copper zinc vanadium oxide Cu$_{3}$ZnV$_{4}$O$_{14}$ (P1) by r2SCANh → largest atomic moment 0.74 μB, magnetisation 0.04 T, lead of parallel spins over the best other order -4 meV per magnetic atom
Ba6Pt2Zn (C2/m) by r2SCAN (remark: the magnetic order is undecided) → largest atomic moment 0.10 μB, magnetisation 0.02 T, size of the spin polarisation at Fermi level 8 %
Co3Al4 (R-3m) by r2SCAN (remark: the magnetic order is undecided) → largest atomic moment 0.51 μB, magnetisation 0.00 T, size of the spin polarisation at Fermi level 0.00 %, lead of parallel spins over the best other order -1 meV per magnetic atom
Zr-Pd-Zn compound Zr$_{6}$PdZn (Pm$\bar{3}$) by r2SCAN (remark: the magnetic order is undecided) → largest atomic moment 0.06 μB, magnetisation 0.05 T, size of the spin polarisation at Fermi level 2 %, lead of parallel spins over the best other order 0.0 meV per magnetic atom
Fe-Al compound Fe$_{5}$Al$_{4}$ (I4/mmm) by r2SCAN → largest atomic moment 2.82 μB, magnetisation 1.25 T, size of the spin polarisation at Fermi level 40 %, lead of parallel spins over the best other order 119 meV per magnetic atom
antiperovskite CuNNi$_{3}$ by r2SCAN → largest atomic moment 0.31 μB, magnetisation 0.23 T, size of the spin polarisation at Fermi level 43 %, lead of parallel spins over the best other order 9.4 meV per magnetic atom
actinium magnesium oxide Ac$_{2}$MgO$_{2}$ (I4/mmm) by r2SCAN → largest atomic moment 0.26 μB, magnetisation 0.00 T, size of the spin polarisation at Fermi level 0.00 %
Nb-Mn compound NbMn$_{2}$ (P6$_{3}$/mmc) by r2SCAN → largest atomic moment 2.98 μB, magnetisation 0.00 T, size of the spin polarisation at Fermi level 0.00 %
Mn-Ni compound MnNi$_{4}$ (I4/m) by r2SCAN → largest atomic moment 3.56 μB, magnetisation 1.36 T, size of the spin polarisation at Fermi level 58 %, lead of parallel spins over the best other order 57 meV per magnetic atom; vs lab value: Ni0.8Mn0.2 (alloy): ordered moment 0.98 μB (for Mn, 96 K, in 20 kOe field, neutron diffuse scattering), saturation moment per atom 0.43 μB (96 K, at elevated temperature, not extrapolated to 0 K, magnetization)
tantalum vanadium carbide TaVC$_{2}$ (R$\bar{3}$m) by r2SCAN → largest atomic moment 0.57 μB, magnetisation 0.00 T, size of the spin polarisation at Fermi level 0.00 %, lead of parallel spins over the best other order -11 meV per magnetic atom
hafnium indium nitride Hf$_{6}$In$_{2}$N (Fm$\bar{3}$m) by r2SCAN (remark: the magnetic order is undecided) → largest atomic moment 0.04 μB, magnetisation 0.05 T, size of the spin polarisation at Fermi level 33 %, lead of parallel spins over the best other order 1 meV per magnetic atom
Fe(SO4)F (C2/c) by r2SCAN+U → largest atomic moment 4.04 μB, magnetisation 0.00 T, lead of parallel spins over the best other order -62 meV per magnetic atom; vs lab value: ordered moment 4.32 μB (for Fe, 2 K, neutron powder diffraction)
calcium tungsten oxide CaW$_{2}$O$_{6}$ (Pnma) by r2SCANh (remark: the magnetic order is undecided) → largest atomic moment 0.24 μB, magnetisation 0.11 T, lead of parallel spins over the best other order 5 meV per magnetic atom
lithium vanadium oxide LiV$_{2}$O$_{5}$ (Pmn2$_{1}$) by r2SCAN+U → largest atomic moment 0.64 μB, magnetisation 0.00 T, lead of parallel spins over the best other order -16 meV per magnetic atom
calcium vanadium oxide Ca$_{2}$VO$_{4}$ (I4/mmm) by r2SCAN (remark: the magnetic order is undecided) → largest atomic moment 0.76 μB, magnetisation 0.14 T, size of the spin polarisation at Fermi level 91 %, lead of parallel spins over the best other order 0.0 meV per magnetic atom
Pd-Cu compound Pd$_{4}$Cu (I4/mmm) by r2SCAN (remark: the magnetic order is undecided) → largest atomic moment 0.35 μB, magnetisation 0.18 T, size of the spin polarisation at Fermi level 63 %, lead of parallel spins over the best other order 1 meV per magnetic atom